When PbGeC$_{2}$ (#115) is calculated with PBEsol, the unit-cell parameter a is 3.444 angstrom and the lattice constant c is 4.963 angstrom.
We ran r2SCAN on C$_\text{N}$ (next to 2 In and 4 Sc) in Sc$_{3}$InN$_{4}$ (#139) (12.5% C) and found that its unit-cell parameter a is 4.552 angstrom, its lattice constant c is 9.234 angstrom, its average nearest-neighbor distance at the 6-coordinate dopant site is 2.294 angstrom and its change in average atomic volume is 1.433 %.
We ran PBE on Sb$_{2}$SeTe$_{2}$ (#1) and found that its unit-cell parameter a is 4.246 angstrom, its b is 7.355 angstrom and its lattice constant c is 10.72 angstrom.
When β1-NiZn (P4/mmm) is calculated with PBEsol, the unit-cell parameter a is 2.669 angstrom, the lattice constant c is 3.228 angstrom, the ρ$_{calc}$ is 8.960 g cm⁻³, the mean nearest-neighbour (NN) spacing is 2.483 angstrom and the shortest nearest-neighbor distance is 2.483 angstrom. In experiments on it, a = 2.76, c = 3.22 Å (L1_0, small primitive tetragonal cell).
When Sb substituting for Te (site 3 of 4) in MoSeTe (Pm) (12.5% Sb) is calculated with r2SCAN+D3(BJ), the unit-cell parameter a is 6.144 angstrom, the b is 3.349 angstrom, the lattice constant c is 13.54 angstrom, the average nearest-neighbor distance at the 3-coordinate dopant site is 2.748 angstrom and the change in average atomic volume is -0.520 %.
We ran PBE on YSc$_{2}$AlN$_{4}$ (#10) and found that its unit-cell parameter a is 5.562 angstrom, its b is 3.207 angstrom and its lattice constant c is 5.601 angstrom.
We ran rev-vdW-DF2 on N$_\text{Se}$ (site 1 of 3) in TaMoSe$_{3}$Te (#156) (1 in 12) and found that its unit-cell parameter a is 3.394 angstrom, its lattice constant c is 13.42 angstrom, its average nearest-neighbor distance at the 3-coordinate dopant site is 1.995 angstrom and its change in average atomic volume is -1.071 %.
When Zr$_{2}$CN (#123) is calculated with PBE, the unit-cell parameter a is 3.292 angstrom and the lattice constant c is 4.648 angstrom.
When Fe substituting for W in WMoSe3Te (P3m1) (1 in 4) is calculated with rev-vdW-DF2, the unit-cell parameter a is 3.364 angstrom, the lattice constant c is 13.22 angstrom, the average nearest-neighbor distance at the 6-coordinate dopant site is 2.556 angstrom and the change in average atomic volume is -0.353 %.
When TaNbRu6 (P4/mmm) is calculated with LDA, the unit-cell parameter a is 3.833 angstrom and the lattice constant c is 7.665 angstrom.
When Sb substituting for Si in 3C-SiC (F-43m) (1 in 16) is calculated with PBEsol, the unit-cell parameter a is 4.392 angstrom, the average nearest-neighbor distance at the 4-coordinate dopant site is 2.077 angstrom and the change in average atomic volume is 2.613 %.
We ran PBE on TiAl3-type TaGa$_{3}$ and found that its unit-cell parameter a is 3.839 angstrom, its lattice constant c is 8.764 angstrom, its ρ$_{calc}$ is 10.03 g cm⁻³, its mean nearest-neighbour (NN) spacing is 2.715 angstrom and its shortest nearest-neighbor distance is 2.715 angstrom. Experiment gives it a = 3.79, c = 8.94 Å (diffraction).